| Compound | Symmetry | System | observed | Method | Remark | Result |
|---|---|---|---|---|---|---|
| Br (bromine) | I4/mmm, tetragonal | - | - | RPA@r2SCAN | doubtful: it includes the strain energy of another functional's geometry | energy relative to the Cmce structure 313.9 meV/atom |
| Rb2CuAuCl2Br4 | I4/mmm, tetragonal | - | - | r²SCAN | - | hole mass (harmonic mean over directions) 0.261 m_e |
| USSe | Pnma, orthorhombic | +0.5% uniaxial strain parallel to [100] | - | CHGNet 0.3.0 (machine-learned potential) | - | volume 22 Å³ per atom |
| Mg2HfSbO6 | R3, rhombohedral | - | - | SevenNet-0 (machine-learned potential) | without LO-TO splitting | highest zone-center phonon 639 cm⁻¹ |
| GeCu2O4 | C2/c, monoclinic | ε_biax = -1% in the (110) plane | unstrained GeCu2O4 (I41/amd): ordered moment 0.89 μB (for Cu, 2 K, neutron powder diffraction) | PBEsol | doubtful: it relaxed to a cell whose proportions differ from the given one's by over 8% | largest spin moment on one atom 0.553 μB; energy relative to the unstrained cell 1.235 meV/atom; mean in-plane stress, positive in tension -1.496 GPa |
| MnHgBr2 | C2/m, monoclinic | - | - | HSE06 | - | largest spin moment on one atom 4.534 μB |
| ordered W0.75Mo0.25S2 | Imm2, orthorhombic | - | - | SevenNet-0+D3(BJ) (machine-learned potential) | - | volume 17 Å³ per atom |
| HfZrNi2Au | Cmmm, orthorhombic | - | - | PET-OMat-S (machine-learned potential) | - | volume 16 Å³ per atom |